Simulation summary

PbZn4S3Se2 (Imm2) by HSE06 → E_f -0.8 eV per atom
trigonal CdGeTeO6 (No. 162), -1.5% biaxial strain in the (0001) plane, other dimensions held by r2SCAN+D3(BJ) → density of electronic states g(E) within roughly 0.4 eV on either side of the Fermi level 0.520 states/eV per atom, strain energy 7.431 meV per atom, direction-averaged in-plane stress σ_ip (positive for tension) -6.236 GPa
C10H24Cu2N4O8 (P-1), at 2 GPa by rVV10 (remark: not the ground state; doubtful) → min. optical phonon freq. at Γ (imag. as negative) 70.83 cm-1
LaTlInYSe4 (P2/m) by HSE06 → calculated smallest valence-to-conduction band gap at the same k-point 1.698 eV
tetragonal SnPb4Se3Te2 (No. 107) by MS2 → electron effective mass 0.34 m0
trigonal germanium carbide (No. 156), -3% biaxial strain in the (0001) plane, other dimensions held by rev-vdW-DF2 → density of electronic states g(E) within roughly 0.2 eV on either side of the Fermi level 0.181 states/eV per atom, strain energy 22.84 meV per atom, direction-averaged in-plane stress σ_ip (positive for tension) -10.36 GPa
monoclinic nickel hexathiohypodiphosphate (No. 12) by LDA → magnetization M 0.0 μ_B/atom
Ag2HgSiS4 (Pmn21) by r2SCAN → mean atomic volume 22 Å3/atom
CaFeOTe (P21/m), -1% biaxial strain in the (001) plane by r2SCAN → distance from Ca to its farthest first-shell neighbor 2.302 Å, strain perpendicular to the (001) plane 0.298 %
BaCuTe2 (P4/nmm), +1% biaxial strain in the (001) plane by rVV10 → calculated E_gap 0.0 eV
monoclinic molybdenum(IV) selenide (No. 12) by rVV10 → bulk modulus B_0 49 GPa [expt.: MoSe2 (2H, P63/mmc): bulk modulus = 45.7 GPa (high-pressure X-ray diffraction)]
orthorhombic LiNi3 (No. 25) by r2SCAN → E_f 0.0 eV per atom